DFT results

Calculations on rutile tantalum dioxide with r2SCAN (remark: doubtful; without LO-TO splitting) yield a highest-frequency Γ mode without LO–TO splitting of 707 cm⁻¹.
With r2SCAN, we obtain for PbSe2 (space group I4/mcm) (+0.75% uniaxial strain along [100]) a unit-cell parameter c of 7.799 Å, a calculated density of 7.401 g/cm^3, an avg. NN distance r_NN of 2.649 Å, a minimum distance from Se to its nearest neighbors of 2.378 Å, a distance from selenium to the furthest atom in its first coordination sphere of 2.378 Å and an average transverse strain of -0.320 %. As measured, unstrained PbSe2 (I4/mcm) has a = 6.427, c = 7.703 Å (powder X-ray diffraction).
With LDA, we obtain for HfGeTe (space group P4/nmm) a formation energy of -0.8 eV per atom.
Calculations on FeCo2InGa3 (space group C2/m) with PBEsol (remark: doubtful) yield a cell volume per atom of 14 Å³ per atom.
Calculations on Cs2ZrBr5I (space group I4mm) with r2SCAN yield a unit cell dimension a of 7.905 Å, a unit-cell parameter c of 11.15 Å, a calculated density of 4.213 g/cm^3, an avg. NN distance r_NN of 2.953 Å, a minimum distance from I to its nearest neighbors of 2.895 Å and a distance from iodine to the furthest atom in its first coordination sphere of 2.895 Å.
With PBEsol, we obtain for CuAg3In2 (space group P2/m) (remark: doubtful: it relaxed to a cell whose proportions differ from the given one's by over 8%) a formation energy of 0.0 eV per atom.
With r2SCAN0, we obtain for ordered Ga0.2Al0.8P (space group I-4m2) a theoretical smallest direct gap of 3.271 eV.
Calculations on Sc3PtO (space group Pm-3m) with LDA yield a cell volume per atom of 15 Å³ per atom.
Calculations on CaLaAuGa (space group F-43m) with PET-OMat-S (machine-learned potential) yield a polycrystalline longitudinal elastic wave velocity v_l of 3.336 km/s, a transverse elastic wave velocity in the polycrystal of 1.692 km/s and a Θ_D (elastic) of 190.7 K.
Calculations on Cu3TaS3Te (space group R3m) (+1.12% shear strain between [0001] and [1-100]) with HSE06 yield an avg. NN distance r_NN of 2.358 Å, a minimum distance from Cu to its nearest neighbors of 2.347 Å and a distance from copper to the furthest atom in its first coordination sphere of 2.872 Å.
With r2SCAN+D4, we obtain for Cs2KRbO4Cl2 (space group Cm) (remark: doubtful: the average over energy may be far from the value at the Fermi level itself, and can even change the other way) an electronic density of states near the Fermi level (within about 0.4 eV) of 1.046 states/eV per atom.
Calculations on Cs2KInI4 (space group P2/m) with r2SCAN yield a m_e* of 0.57 m₀.